Benchmark for CoCrO4 (Cmcm)

Volume. Calculations give 12.71 Å³/atom with MACE-MPA-0 (machine-learned potential), 11.6 Å³/atom with r2SCAN, 11.81 Å³/atom with PBE, 11.37 Å³/atom with r2SCAN+rVV10, 11.89 Å³/atom with r2SCAN+U, 10.41 Å³/atom with PBEsol, 12.06 Å³/atom with HSE06 and 12.39 Å³/atom with PET-OMat-S (machine-learned potential). Experiment gives 11.92 Å³/atom (diffraction).